According to GW (G0W0@r²SCAN), FHfN [P21/c] has a calculated smallest valence-to-conduction band separation at the same k-point of 4.49 eV, a Z(VBM) of 0.78, a quasiparticle weight at the conduction band minimum of 0.82, a calculated energy gap including spin-orbit interaction of 4.02 eV and a calculated spin-orbit-corrected direct band-gap energy of 4.47 eV. According to DFT-HSE06, the potassium gold sulfide KAuS2 [P4/mbm] has a calculated smallest valence-to-conduction band separation at the same k-point of 2.37 eV, a calculated energy gap including spin-orbit interaction of 2.00 eV and a calculated spin-orbit-corrected direct band-gap energy of 2.37 eV. At the DFT-HSE06 level, the potassium indium gallium bromide K2In3GaBr6 [C2/m] shows a calculated smallest valence-to-conduction band separation at the same k-point of 2.65 eV and a calculated energy gap including spin-orbit interaction of 2.60 eV. At the r²SCAN+rVV10 level, Rb4S4Si [P42/nmc] shows a calculated smallest valence-to-conduction band separation at the same k-point of 3.21 eV. At the DFT-HSE06 level, O21Si6Sr7Zr [R-3] shows a calculated smallest valence-to-conduction band separation at the same k-point of 6.21 eV and a calculated energy gap including spin-orbit interaction of 6.21 eV. According to DFT-r2SCAN, K5SbO4F2 [Amm2] has a calculated smallest valence-to-conduction band separation at the same k-point of 3.68 eV and a calculated energy gap including spin-orbit interaction of 3.69 eV. At the DFT-HSE06 level, S2SeTl2 [Cmc21] shows a calculated smallest valence-to-conduction band separation at the same k-point of 1.37 eV, a calculated energy gap including spin-orbit interaction of 1.11 eV and a calculated spin-orbit-corrected direct band-gap energy of 1.28 eV. At the DFT-HSE06 level, N3O9Tb [P21/c] (remark: 4f levels left out) shows a calculated smallest valence-to-conduction band separation at the same k-point of 5.35 eV. At the DFT-HSE06 level, CsAu3Se2 [P-3m1] shows a calculated smallest valence-to-conduction band separation at the same k-point of 2.65 eV, a calculated energy gap including spin-orbit interaction of 2.28 eV and a calculated spin-orbit-corrected direct band-gap energy of 2.33 eV. According to DFT-HSE06, Mn4O9P2 [P21/c] has a calculated smallest valence-to-conduction band separation at the same k-point of 4.12 eV. According to DFT-HSE06, Ba4ORbSb3 [I4/mcm] has a calculated smallest valence-to-conduction band separation at the same k-point of 1.66 eV, a calculated energy gap including spin-orbit interaction of 1.52 eV and a calculated spin-orbit-corrected direct band-gap energy of 1.62 eV. At the DFT-HSE06 level, SnBr2 (tin(II) bromide) [Pnma] shows a calculated smallest valence-to-conduction band separation at the same k-point of 3.16 eV, a calculated energy gap including spin-orbit interaction of 3.06 eV and a calculated spin-orbit-corrected direct band-gap energy of 3.07 eV. As measured, it has a band gap of 3.4 eV and a band gap of 3.5 eV (single crystal, 300 K, optical absorption). According to DFT-HSE06, Ba6Li2O40P12Pb3 [P-1] has a calculated smallest valence-to-conduction band separation at the same k-point of 5.54 eV, a calculated energy gap including spin-orbit interaction of 5.03 eV and a calculated spin-orbit-corrected direct band-gap energy of 5.07 eV. According to DFT-HSE06, CaZrSi6O15·2H2O [C2/m] has a calculated smallest valence-to-conduction band separation at the same k-point of 6.79 eV and a calculated energy gap including spin-orbit interaction of 6.75 eV. At the DFT-HSE06 level, Li2TlNpO6 [R3] shows a calculated smallest valence-to-conduction band separation at the same k-point of 2.61 eV, a calculated energy gap including spin-orbit interaction of 2.24 eV and a calculated spin-orbit-corrected direct band-gap energy of 2.29 eV. According to DFT-r2SCAN, Na3HPo [Pm-3m] has a calculated smallest valence-to-conduction band separation at the same k-point of 2.86 eV and a calculated energy gap including spin-orbit interaction of 2.22 eV. At the DFT-HSE06 level, C17H14O5S [P-1] shows a calculated smallest valence-to-conduction band separation at the same k-point of 3.83 eV and a calculated energy gap including spin-orbit interaction of 3.71 eV. At the r²SCAN+rVV10 level, the strontium silver plutonium chloride SrAg2PuCl8 [P-1] shows a calculated smallest valence-to-conduction band separation at the same k-point of 0.43 eV and a calculated energy gap including spin-orbit interaction of 0.53 eV. According to DFT-r2SCAN, CaGeO3 (calcium metagermanate) [R-3] has a calculated smallest valence-to-conduction band separation at the same k-point of 5.09 eV. At the DFT-HSE06 level, C18H15NO3 [P-1] shows a calculated smallest valence-to-conduction band separation at the same k-point of 3.36 eV and a calculated energy gap including spin-orbit interaction of 3.36 eV. At the DFT-HSE06 level, CoMn2O12P3 [P-1] shows a calculated smallest valence-to-conduction band separation at the same k-point of 2.20 eV. According to DFT-HSE06, the magnesium cadmium selenide MgCdSe2 [P3m1] has a calculated smallest valence-to-conduction band separation at the same k-point of 2.36 eV, a calculated energy gap including spin-orbit interaction of 2.23 eV and a calculated spin-orbit-corrected direct band-gap energy of 2.23 eV. At the DFT-r2SCAN level, ZnSnGe2O6 [C2/c] shows a calculated smallest valence-to-conduction band separation at the same k-point of 2.73 eV and a calculated energy gap including spin-orbit interaction of 2.64 eV. According to r²SCAN+rVV10, C28H34N4O4 [P-1] has a calculated smallest valence-to-conduction band separation at the same k-point of 2.66 eV.